Computed values

rhombohedral MoSTe (R3m)
functional: LDA (VWN)+SOC
calculated VBM–CBM gap: 0.44 eV

orthorhombic As, 2D sheet, 2 layers
functional: PBE+D3(BJ)
calculated VBM–CBM gap: 0.00 eV
observed: bulk As (black arsenic, Cmce): band gap 0.3 eV (direct, bulk)

γ-AlH3, (010) face, 11.0 Å film
functional: HSE06@PBE
calculated VBM–CBM gap: 3.97 eV
observed: bulk AlH3 (R-3c): optical gap 3.72 eV (powder, UV-vis diffuse reflectance absorption edge)

GaAl2As3 (P3m1), (11-20) surface, 4.0 Å film
functional: HSE06@PBE
calculated VBM–CBM gap: 2.47 eV